Calculated properties

Sc2HgSe2Te2 in #5, +1.5% biaxial strain in the (001) plane; GGA-PBEsol; minimum optical phonon frequency ω<sub>min</sub> at the Γ point (imaginary modes negative): 22.17 cm⁻¹; mean electronic dielectric constant ε<sub>∞</sub>: 8.582; long-wavelength refractive index n<sub>∞</sub> averaged over polarisation directions: 2.929
Au<sub>2</sub>AsPSe<sub>8</sub> in P1, #1; PET-MAD-S 1.6+D3(BJ) (machine-learned potential); minimum optical phonon frequency ω<sub>min</sub> at the Γ point (imaginary modes negative): 36.23 cm⁻¹
NaZnAsO<sub>4</sub> in I-4, #82; GGA-PBEsol; minimum optical phonon frequency ω<sub>min</sub> at the Γ point (imaginary modes negative): 128.2 cm⁻¹
BeMgCd<sub>2</sub>Te<sub>4</sub> (beryllium magnesium cadmium telluride) in P-42m, #111, (001)-plane biaxial strain: +1.6%, cell clamped out of plane; r²SCAN; minimum optical phonon frequency ω<sub>min</sub> at the Γ point (imaginary modes negative): 41.34 cm⁻¹; mean electronic dielectric constant ε<sub>∞</sub>: 6.718; long-wavelength refractive index n<sub>∞</sub> averaged over polarisation directions: 2.592
MgTa2O6 in Imm2; r²SCAN; minimum optical phonon frequency ω<sub>min</sub> at the Γ point (imaginary modes negative): 77.35 cm⁻¹; mean electronic dielectric constant ε<sub>∞</sub>: 4.772; long-wavelength refractive index n<sub>∞</sub> averaged over polarisation directions: 2.184 [experiment: MgTa2O6 (P42/mnm): refractive index 2.07 (in the basal plane, direct focusing in a polarizing microscope)]
Mg<sub>2</sub>ZnCdTe<sub>4</sub> (magnesium zinc cadmium telluride) in Pm, #6, (001) in-plane biaxial strain of +2.4%; r²SCAN; minimum optical phonon frequency ω<sub>min</sub> at the Γ point (imaginary modes negative): 37.23 cm⁻¹; mean electronic dielectric constant ε<sub>∞</sub>: 6.159; long-wavelength refractive index n<sub>∞</sub> averaged over polarisation directions: 2.482
AgCdAsO<sub>4</sub> in I-4, #82; GGA-PBEsol; minimum optical phonon frequency ω<sub>min</sub> at the Γ point (imaginary modes negative): 23.86 cm⁻¹
LiSnAs (lithium tin arsenide) in R-3m, #166, (10-10) in-plane biaxial strain of -3%; PET-OMAD-S (machine-learned potential); minimum optical phonon frequency ω<sub>min</sub> at the Γ point (imaginary modes negative): 67.23 cm⁻¹
AuTaF6 in P42/mcm; SevenNet-0 (machine-learned potential); minimum optical phonon frequency ω<sub>min</sub> at the Γ point (imaginary modes negative): -35.09 cm⁻¹
HgSbAs in P3m1; r²SCAN; minimum optical phonon frequency ω<sub>min</sub> at the Γ point (imaginary modes negative): 47.23 cm⁻¹
Pd<sub>2</sub>CuSn intermetallic in I4/mmm, #139, (010) in-plane biaxial strain of -4.5%; MACE-MPA-0 (machine-learned potential); minimum optical phonon frequency ω<sub>min</sub> at the Γ point (imaginary modes negative): 100.2 cm⁻¹
NiAs-type SnCu in P6<sub>3</sub>/mmc, #194, (10-10) in-plane biaxial strain of +2.4%; HSE03; minimum optical phonon frequency ω<sub>min</sub> at the Γ point (imaginary modes negative): 94.91 cm⁻¹